First-principles data

α-GaCuO2
functional: r2SCANh
calculated bandgap: 2.2 eV
lab value: band gap = 2.55 eV (powder, optical absorption)